Benchmark for TiO2-II (Pbcn)

Bulk modulus
- calculated, PBEsol: 222.5 GPa
- calculated, PET-OMat-S (machine-learned potential): 200.2 GPa
- calculated, the RPA on the bulk modulus (on r2SCAN's orbitals): 232 GPa
- calculated, r2SCAN+U+rVV10: 235 GPa
- calculated, Buckingham (force field): 226.5 GPa
- calculated, r²SCAN: 229 GPa
- calculated, GFN1-xTB (tight binding): 147.2 GPa
- calculated, r2SCAN+U: 231 GPa
- calculated, MACE-MPA-0 (machine-learned potential): 187.6 GPa
- calculated, r2SCAN+rVV10: 233 GPa
- calculated, rigid-ion Morse (force field): 221.3 GPa
- experiment: 206 GPa (quasi-hydrostatic compression in a laser-heated diamond anvil cell)

Density
- calculated, r2SCAN+rVV10: 4.35 g/cm³
- calculated, LDA: 4.455 g/cm³
- calculated, r2SCAN+U: 4.31 g/cm³
- calculated, PBEsol: 4.349 g/cm³
- calculated, r2SCAN+U+rVV10: 4.34 g/cm³
- calculated, HSE06+D3: 4.46 g/cm³
- calculated, HSE06: 4.37 g/cm³
- calculated, PBE: 4.211 g/cm³
- calculated, r²SCAN: 4.33 g/cm³
- calculated, r2SCANh: 4.37 g/cm³
- experiment: 4.33 g/cm³ (columbite TiO2-II)